Calculated properties

CuPt-ordered InAlP2 (space group R3m), (11-20) surface, 6.1 Å film; DFT (PBE); calculated direct band gap 0.674 eV; vs measured: Al0.5In0.5P (alloy, F-43m): smallest direct gap = 2.69 eV (film, 5 K)
Mo2Re (space group Fmmm), (001) slab, thickness t = 13.2 Å; DFT-LDA; N(E) within ~0.2 eV of E_F 1.087 states/eV per atom